First-principles data

formula & symmetry & system & method & result & expt. \\
\hline
potassium orthomolybdate & Pna2$_{1}$, No. 33 & - & r2SCAN & stabilization energy due to electron self-trapping 1.10 eV; electron polaron level depth (E$_{CBM}$ − ε$_{pol}$) 2.39 eV; energy level below the CBM of an electron self-trapped on Mo 2.39 eV & - \\
GaInP2 on GaInAs2 at −0.8% strain, cation first & - & - & PBEsol & barrier layer strain (absolute value) 2.98 % & - \\
Si: the Si(001) surface with 1 B, 1 P, 1 Si and 1 H added, structure ab4b00 & - & - & r2SCAN & energy relative to the initial configuration -2.92 eV & - \\
LiTh$_{4}$Sb$_{2}$Te$_{3}$ & R-3m, No. 166 & compare: mixture & LDA & volume V calculated within the local density approximation (LDA) 29.44 Å³/atom; energy of formation ΔE$_{f}$ (DFT-LDA) -1.020 eV/atom & - \\
Sr$_{2}$Ga$_{3}$Al & P-6m2, No. 187 & - & r2SCAN & cell volume per atom 26.2 Å³/atom & - \\
NaCl-type lithium hydride & - & - & r2SCAN & cell volume per atom 8.0 Å³/atom & volume = 8.16 Å³/atom (diffraction) \\
HfCu$_{4}$Al$_{8}$ & I4/mmm, No. 139 & - & r2SCAN & theoretical electronic band gap 0.00 eV & - \\
epsilon1-tricopper germanide & Pmmn, No. 59 & - & r2SCAN & calculated density 8.84 g cm⁻³; formation energy with respect to competing phases 15 meV/atom; E$_{coh}$ 3.88 eV/atom; electronic density of states at the Fermi level N(E$_{F}$) 0.26 per eV per atom & - \\
Zn$_{2}$ScO$_{2}$N & P-3m1, No. 164 & - & HSE06+D3 & ΔH$_{f}$ -1.83 eV/atom & - \\
cubic Laves phase SrIr$_{2}$ & - & spin-paired calculation & r2SCAN & calculated density 13.75 g cm⁻³; E$_{coh}$ 5.67 eV/atom; electronic density of states at the Fermi level N(E$_{F}$) 1.155 per eV per atom & - \\
Th2BaAs3 & P-3m1 & (0001)-oriented surface & r2SCAN & surface energy 0.96 J/m2 & - \\
DCPA & Cmc2$_{1}$, No. 36 & - & r2SCAN & magnetic moment 0.00 μB/atom & - \\